Benchmark for kröhnkite-type Na2Cd(SeO4)2·2H2O

Volume
- calculated, r2SCAN: 11.6 Å³/atom
- experiment: 11.71 Å³/atom (diffraction)